With DFT (PBE), we obtain for Ge5Si7 in No. 156 (-1% (10-10) biaxial strain) a volume per atom of 21 A^3/atom.

With DFT-LDA, we obtain for AgIn in No. 187 (uniaxially strained by +2% along [11-20]) a volume per atom of 19 A^3/atom.

Calculations on Ba4Al2TaNbO12 in No. 139 with r2SCAN+rVV10 yield a volume per atom of 13 A^3/atom.

With MACE-MPA-0 (machine-learned potential), we obtain for Mn3Ni2AgP3 in No. 38 (+0.8% (001) biaxial strain) a volume per atom of 13 A^3/atom.

Calculations on In2Ga2Se3Te in No. 156 with PBE+D3(BJ) yield a volume per atom of 28 A^3/atom.

Calculations on ScB7N8 in No. 44 with PBE+D3(BJ) yield a volume per atom of 10 A^3/atom.

With PET-OMat-S (machine-learned potential), we obtain for WP in P-6m2 a volume per atom of 15 A^3/atom. In the lab, WP (Pnma) shows a volume of 14.39 Å³/atom (diffraction).

Calculations on HfMoWTiO8 in No. 47 with DFT (PBE) yield a volume per atom of 12 A^3/atom.

With PET-OMat-S (machine-learned potential), we obtain for Al2PAs in R3m (-1% biaxial strain in the (0001) plane) a volume per atom of 22 A^3/atom.

With DFT (PBEsol), we obtain for Ba2SrIrO6 in Fm-3m (-1% uniaxial strain along [001]) (remark: not the ground state) a volume per atom of 15 A^3/atom. When unstrained Ba2SrIrO6 (R-3m) is measured, the volume is 15.63 Å³/atom (298 K, diffraction).

With DFT (PBE), we obtain for CoNi4Si10 in No. 12 (+1% (001) biaxial strain) a volume per atom of 13 A^3/atom.

Calculations on LaYSc2O6 in Pm (at 4.5 GPa) with SevenNet-l3i5 (machine-learned potential) yield a volume per atom of 13 A^3/atom.

With DFT (PBEsol), we obtain for CaCuO2 in No. 63 a volume per atom of 12 A^3/atom.

Calculations on TiGeSi in No. 22 (uniaxially strained by -3% along [001]) with DFT (PBE) yield a volume per atom of 15 A^3/atom.

With MACE-MPA-0 (machine-learned potential), we obtain for Bi2RuFeO6 in No. 146 (+3% (0001) biaxial strain) a volume per atom of 13 A^3/atom.

With DFT (PBEsol), we obtain for perovskite barium zirconium sulfide (+3% (010) biaxial strain) a volume per atom of 25 A^3/atom.

Calculations on PZT 50/50 in No. 107 (+0.75% (001) biaxial strain) with DFT (PBEsol) yield a volume per atom of 13 A^3/atom.

Calculations on HfPtSe4 in P-3m1 with PBE+D3(BJ) yield a volume per atom of 22 A^3/atom.

With DFT (PBEsol), we obtain for RhPt2Al in No. 156 (at 10 GPa) a volume per atom of 14 A^3/atom.

Calculations on Sn2Pt2S7Se in No. 8 (uniaxially strained by -3% along [100]) with PBE+D3(BJ) yield a volume per atom of 21 A^3/atom.

Calculations on CuSn3 in No. 12 (at 6 GPa) with DFT (PBEsol) yield a volume per atom of 21 A^3/atom.

Calculations on W6Ir5Pt in No. 25 with DFT (PBE) yield a volume per atom of 15 A^3/atom.

Calculations on Hf2TiRuN4 in No. 47 with DFT (PBE) yield a volume per atom of 11 A^3/atom.

With PET-OMat-S (machine-learned potential), we obtain for BaCuHfO4 in I4mm a volume per atom of 14 A^3/atom.